Calculated properties

With PBEsol, we obtain for ZrCoSi (Pnma) (+3% biaxial strain in the (100) plane, other dimensions held) a DOS within ~0.4 eV of EF of 0.754 states/eV per atom, a strain energy per atom of 33.30 meV per atom and an average in-plane stress (σxx + σyy)/2 (tensile > 0) of 11.49 GPa.
With MS-B86bl, we obtain for Ru2NiAl3 (P4/mmm) (-0.8% uniaxial strain along [001]) a volume per atom of 13 Å³/atom.
Calculations on CsCl-type cobalt monosilicide (Pm-3m) with vdW-DF-cx yield a net spin moment of 0.2 μB/atom.
With r²SCAN, we obtain for orthorhombic intermetallic IrRu5 (Cmmm) (at p = 6 GPa) a DOS within ~0.2 eV of EF of 0.939 states/eV per atom.
Calculations on orthorhombic Mn2Co3Si (manganese cobalt silicide) (Cmmm) ((001) biaxial strain, ε = -3%) with PBEsol+DMFT yield a largest persistent d-electron local moment in the paramagnet of 3.305 Bohr magnetons and a max. instantaneous d moment of 3.515 Bohr magnetons.
Calculations on rhombohedral Pb3In4O9 (lead indium oxide) (R32) with EV93 yield an average electron effective mass of 0.65 mₑ.
With HSE06, we obtain for CrB3 (R-3m) (on the lattice of WB3) (remark: doubtful: the average over energy may be far from the value at the Fermi level itself, and can even change the other way) a DOS within ~0.2 eV of EF of 0.154 states/eV per atom.
With HSE06, we obtain for SnV2O6 (C2/c) (on the lattice of SnNb2O6) a theoretical E_gap of 1.7 eV.
Calculations on rhombohedral ordered Sn3.5Si2.5C (R3m) with PBEsol yield a volume per atom of 24 Å³/atom.
With Stillinger-Weber (force field), we obtain for Zn3S2Se (R3m) a volume per atom of 21 Å³/atom.
Calculations on tetragonal ordered KBr0.5I0.5 (P4/mmm) with r²SCAN yield a hole conductivity effective mass (directional harmonic mean) of 1.192 mₑ, a G_VRH of 7.42 GPa, a Young's modulus (Voigt–Reuss–Hill average) of 18.90 GPa, an elastic constant C11 of 23.44 GPa and an elastic constant C12 of 14.22 GPa.
Calculations on monoclinic Sr2AuAsO6 (C2/m) with PBEsol yield a hole conductivity effective mass (directional harmonic mean) of 2.943 mₑ.
Calculations on NaCuIn2Se4 (Ama2) with r²SCAN yield a density of 4.765 g cm⁻³, a mean NN distance of 2.493 Å, a unit-cell parameter a of 8.242 Å, a lattice parameter b of 9.798 Å and a unit-cell edge length c of 10.91 Å.
Calculations on cubic intermetallic Pt7Pb (Fm-3m) ((110) biaxial strain, ε = +2%) with PBEsol yield a strain energy per atom of 10.67 meV per atom and an average in-plane stress (σxx + σyy)/2 (tensile > 0) of 5.774 GPa.
With AK13, we obtain for rhombohedral CaB2GeO6 (R-3) (remark: doubtful) a hole conductivity effective mass (directional harmonic mean) of 3.721 mₑ.
Calculations on orthorhombic BaCaZnP2 (barium calcium zinc phosphide) (Cmc21) with AM05 yield an average electron effective mass of 0.32 mₑ.
With N12, we obtain for rhombohedral Ga3AlBN5 (R3m) an average electron effective mass of 0.27 mₑ.
Calculations on trigonal Co5Ni2Si2Ge2 (P3m1) with r²SCAN yield a DOS within ~0.4 eV of EF of 0.623 states/eV per atom, a degree of spin polarisation around EF of -25.45 % and a highest spin moment of any atom of 1.555 Bohr magnetons.
Calculations on tetragonal LaYTi2O6 (lanthanum yttrium titanium oxide) (P4/mmm) with mBEEF yield a DOS within ~0.2 eV of EF of 0.444 states/eV per atom.
Calculations on orthorhombic Mg2AgCl5 (magnesium silver chloride) (Cmcm) with r2SCAN+D3(BJ) yield an average electron effective mass of 0.49 mₑ.
Calculations on CrFe2AuN (P4/mmm) with MVS yield a net spin moment of 1.6 μB/atom.
With r²SCAN, we obtain for hexagonal Ta4SnC2As (P-6m2) ((0001) biaxial strain, ε = +2.4%) a DOS within ~0.2 eV of EF of 0.320 states/eV per atom, a strain energy per atom of 13.82 meV per atom and an average in-plane stress (σxx + σyy)/2 (tensile > 0) of 6.441 GPa.
With r²SCAN, we obtain for inverse perovskite Sc3InN (under uniaxial strain of +1.5% in the [001] direction) (remark: doubtful: two programs disagree under PBEsol) a k at 589 nm of 2.310.
With MACE-MPA-0 (machine-learned potential), we obtain for orthorhombic intermetallic FePtPdNi (Pmm2) a G_VRH of 87.22 GPa, a Young's modulus (Voigt–Reuss–Hill average) of 228.7 GPa, a νH of 0.311, a longitudinal acoustic velocity (polycrystalline average) of 5.032 km/s, a transverse sound velocity vt of the polycrystalline aggregate of 2.635 km/s and a θD^el of 366.3 K.
Calculations on monoclinic cadmium metasilicate (P21/c) (under uniaxial strain of +2% in the [010] direction) with HSE06 yield a theoretical lowest direct bandgap of 4.462 eV. Experiment gives unstrained CdSiO3 (P21/c) a band gap of 5.1 eV (powder, 10 K, synchrotron UV-VUV luminescence excitation edge).
Calculations on tetragonal AgAl2S4 (silver aluminum sulfide) (P-42m) ((001) biaxial strain, ε = +0.5%) with r²SCAN yield a perpendicular strain ε⊥ along the (001) normal of -0.481 %.
With PBEsol, we obtain for hexagonal intermetallic MoNi7 (P-6m2) an elastic constant C33 of 427.2 GPa, an elastic constant C44 of 71.40 GPa, a νH of 0.331, a longitudinal acoustic velocity (polycrystalline average) of 6.189 km/s, a transverse sound velocity vt of the polycrystalline aggregate of 3.111 km/s and a θD^el of 468.1 K.
Calculations on rhombohedral TiSnPtS6 (titanium tin platinum sulfide) (R3) with HSE06+D3 yield a unit-cell parameter a of 6.094 Å, a unit-cell edge length c of 17.67 Å, a density of 4.857 g cm⁻³, a mean NN distance of 2.404 Å, a minimum distance from Sn to its nearest neighbors of 2.534 Å and a maximum first-shell Sn–neighbour separation r_max of 2.546 Å.
With vdW-DF2, we obtain for NbW2S6 (Cm) (remark: doubtful: it includes the strain energy of another functional's geometry) a formation energy from the elements of -0.9 eV per atom.
With r²SCAN, we obtain for orthorhombic intermetallic EuAu (Cmcm) (remark: doubtful: the average over energy may be far from the value at the Fermi level itself, and can even change the other way) a DOS within ~0.2 eV of EF of 1.180 states/eV per atom.
With r²SCAN, we obtain for tetragonal intermetallic Ti3Mo2Al (P4/mmm) (at p = 12 GPa) a DOS within ~0.2 eV of EF of 0.937 states/eV per atom.
With PBEsol, we obtain for tetragonal BaMn2PSb (I4mm) (antiferromagnetic order between adjacent (110) planes) a volume per atom of 21 Å³/atom.